Computed values

At the DFT-PBEsol level, Be2Mn [No. 194] shows a crystallographic density D_x of 4.946 g/cc, an average distance from each atom to its closest neighbor of 2.144 angstrom, a cell parameter a of 4.111 angstrom, a c-axis length of 6.695 angstrom and a ⟨d_NN⟩ (Mn site, 16-fold coordination) of 2.433 angstrom. Measurements on it find a density of 4.494 g/cm³ (X-ray density) and a = 4.239, c = 6.924 Å (hexagonal). According to rev-vdW-DF2, Pb4SSe2Te [No. 6] has a crystallographic density D_x of 7.889 g/cc, an average distance from each atom to its closest neighbor of 3.018 angstrom, a cell parameter a of 4.421 angstrom, a cell length b of 4.394 angstrom, a c-axis length of 12.42 angstrom and an angle β between the conventional lattice vectors a and c of 90.03 deg. According to DFT-PBE, rutile molybdenum dioxide [No. 136] has a crystallographic density D_x of 6.087 g/cc, an average distance from each atom to its closest neighbor of 2.013 angstrom, a cell parameter a of 4.671 angstrom, a c-axis length of 3.200 angstrom and a ⟨d_NN⟩ (Mo site, 6-fold coordination) of 2.041 angstrom. Experiment gives MoO2 (P42/mnm) a = 4.847, c = 2.814 Å (diffraction). Experiment gives MoO2 (distorted rutile, P21/c) a density of 6.47 g/cm³. At the DFT-PBEsol level, YSc2InN4 [No. 119] shows a crystallographic density D_x of 5.866 g/cc, an average distance from each atom to its closest neighbor of 2.241 angstrom, a cell parameter a of 4.629 angstrom, a c-axis length of 9.241 angstrom and a ⟨d_NN⟩ (In site, 6-fold coordination) of 2.351 angstrom. According to DFT-PBEsol, Ba2ZrTiO6 [No. 225] (+1% strain applied along the [110] axis) has a crystallographic density D_x of 6.241 g/cc, an average distance from each atom to its closest neighbor of 2.168 angstrom, a smallest first-neighbour distance of titanium of 1.971 angstrom, a longest Ti–neighbour distance in the first coordination sphere of 1.985 angstrom and a ⟨ε_⊥⟩ of -0.244 %. According to DFT-PBEsol, manganese diselenide [No. 205] ((001) in-plane biaxial strain of +2%) (remark: not the ground state) has a crystallographic density D_x of 7.029 g/cc, an average distance from each atom to its closest neighbor of 2.404 angstrom, a smallest first-neighbour distance of selenium of 2.404 angstrom, a longest Se–neighbour distance in the first coordination sphere of 2.594 angstrom and a strain perpendicular to the (001) plane of -0.627 %. At the DFT (LDA) level, zinc blende indium phosphide shows a crystallographic density D_x of 4.881 g/cc, an average distance from each atom to its closest neighbor of 2.525 angstrom, a cell parameter a of 5.832 angstrom and a ⟨d_NN⟩ (In site, 4-fold coordination) of 2.525 angstrom. In experiments on it, the density is 4810 kg/m³, or 4.81 g/cm³ (zincblende, 298 K) and a = 5.86 Å (single crystal, 300 K). At the DFT-PBEsol level, Ta3Nb3Si2 [No. 155] shows a crystallographic density D_x of 11.21 g/cc, an average distance from each atom to its closest neighbor of 2.608 angstrom, a cell parameter a of 7.166 angstrom, a c-axis length of 8.776 angstrom and a ⟨d_NN⟩ (Si site, 12-fold coordination) of 2.832 angstrom. At the DFT-PBE level, SrBeS4 [No. 14] shows a crystallographic density D_x of 2.669 g/cc, an average distance from each atom to its closest neighbor of 2.284 angstrom, a cell parameter a of 9.159 angstrom, a cell length b of 5.589 angstrom, a c-axis length of 5.582 angstrom and an angle β between the conventional lattice vectors a and c of 101.7 deg. According to DFT-PBEsol, Nb3P [No. 121] has a crystallographic density D_x of 7.990 g/cc, an average distance from each atom to its closest neighbor of 2.558 angstrom, a cell parameter a of 10.19 angstrom, a c-axis length of 4.959 angstrom and a first-shell ⟨d⟩ at the Nb site of 2.951 angstrom. In the lab, Nb3P (P42/n) shows a density of 7.875 g/cm³ (X-ray). At the DFT-r2SCAN level, Al6N5Sb [Cm] shows a crystallographic density D_x of 3.837 g/cc, an average distance from each atom to its closest neighbor of 1.953 angstrom, a cell parameter a of 12.44 angstrom, a cell length b of 3.221 angstrom, a c-axis length of 7.887 angstrom and an angle β between the conventional lattice vectors a and c of 104.4 deg. At the DFT-r2SCAN level, NaBiHf2O6 [No. 225] shows a crystallographic density D_x of 8.424 g/cc, an average distance from each atom to its closest neighbor of 2.205 angstrom, a cell parameter a of 8.143 angstrom and a ⟨d_NN⟩ (Hf site, 6-fold coordination) of 2.036 angstrom. According to DFT-PBEsol, Ni4AlAs3 [No. 164] (P-3m1 atomic arrangement with 25% mixed pairs) has a crystallographic density D_x of 7.340 g/cc, an average distance from each atom to its closest neighbor of 2.390 angstrom, a cell parameter a of 3.609 angstrom and a c-axis length of 19.52 angstrom. At the rev-vdW-DF2 level, ZnSnGe2O4 [No. 8] shows a crystallographic density D_x of 5.931 g/cc, an average distance from each atom to its closest neighbor of 1.961 angstrom, a cell parameter a of 4.878 angstrom, a cell length b of 4.460 angstrom, a c-axis length of 10.29 angstrom and an angle β between the conventional lattice vectors a and c of 100.5 deg. According to DFT-r2SCAN, Cs5NaSe3 [No. 189] has a crystallographic density D_x of 3.700 g/cc, an average distance from each atom to its closest neighbor of 3.264 angstrom, a cell parameter a of 9.634 angstrom, a c-axis length of 5.160 angstrom and a first-shell ⟨d⟩ at the Cs site of 3.708 angstrom. At the DFT-PBEsol level, Hg5SSe4 [No. 119] shows a crystallographic density D_x of 7.928 g/cc, an average distance from each atom to its closest neighbor of 2.630 angstrom, a cell parameter a of 4.316 angstrom, a c-axis length of 30.37 angstrom and a ⟨d_NN⟩ (Hg site, 4-fold coordination) of 2.639 angstrom.